Calculated properties

A-type Y2O3 (P-3m1), Ta substituting for Y, 1 in 18 by DFT-LDA (remark: doubtful: it includes the strain energy of another functional's geometry) → substitution energy E_sub 5.7 eV
VSnS4 (Imma), (110) face, 4.9 Å thick by r2SCAN+rVV10 → net spin moment 0.1 μ_B/atom
Pu3Ga (Pm-3m) by GGA-PBEsol (remark: not the ground state) → net spin moment 4.0 μ_B/atom
HfTaIr6 (Fm-3m) by GGA-PBEsol → near-Fermi-level density of states (DOS, window half-width ≈ 0.4 eV) 0.537 states/eV per atom, Hill-averaged shear modulus GH 201.3 GPa, Hill-averaged Young's modulus 503.3 GPa, maximum phonon frequency at Γ (simulation cell) 216.8 cm⁻¹, mixing enthalpy with respect to Pm-3m TaIr3 and Pm-3m HfIr3 -11.52 meV atom⁻¹, ν_VRH 0.250
Sr2MnAsO6 (I4/m) by r2SCAN meta-GGA → computed HOMO-LUMO gap 0.000 eV
Ti3Se4 (C2/m), (110) surface, 16.6 Å film by r2SCAN meta-GGA → electron work function 4.6 eV
Sn2Si3 (Cm), point defect In_Sn (site 1 of 4), 1/12 substitution by HSE06 hybrid DFT → near-Fermi-level density of states (DOS, window half-width ≈ 0.4 eV) 0.069 states/eV per atom
CrIr2Rh (Ama2), (010) surface, 9.3 Å film by DFT-LDA → near-Fermi-level density of states (DOS, window half-width ≈ 0.2 eV) 1.270 states/eV per atom, spin polarization near EF 33.55 %, largest local spin magnetic moment μ_spin 1.761 Bohr magnetons
Y6SnP2S3 (P-1), point defect H_i⁰, relative to the pure elements, supercell of 36 atoms by optPBE-vdW (remark: doubtful: it includes the strain energy of another functional's geometry) → energy of formation 0.5 eV
CaMgAuIn (Cmc2_1), (010) face, 10.4 Å thick by r2SCAN meta-GGA → average nearest-neighbor distance ⟨dNN⟩ 2.830 Å, slab thickness between the outermost nuclei 8.975 Å, smallest interatomic separation 2.700 Å
FeIr2Ga4 (C2/m) by GGA-PBEsol → average volume per atom 15 Å³ per atom
Ag (Im-3m) by r2SCAN meta-GGA → average volume per atom 17 Å³ per atom [experimental value: Ag (Fm-3m): volume = 17.05 Å³/atom (293 K, diffraction)]
Ni2CoCu5Al8 (Amm2) by GGA-PBEsol → average volume per atom 12 Å³ per atom
YLuBiSbO8 (C2) by r2SCAN meta-GGA → ΔHf -2.4 eV/atom
Zr18Mo6PdRh11 (P-31m) by GGA-PBEsol → near-Fermi-level density of states (DOS, window half-width ≈ 0.4 eV) 0.603 states/eV per atom
HfPd4Zn5 (P4/mmm), (110) face, 8.7 Å thick by r2SCAN meta-GGA → average nearest-neighbor distance ⟨dNN⟩ 2.603 Å, slab thickness between the outermost nuclei 6.721 Å, smallest interatomic separation 2.534 Å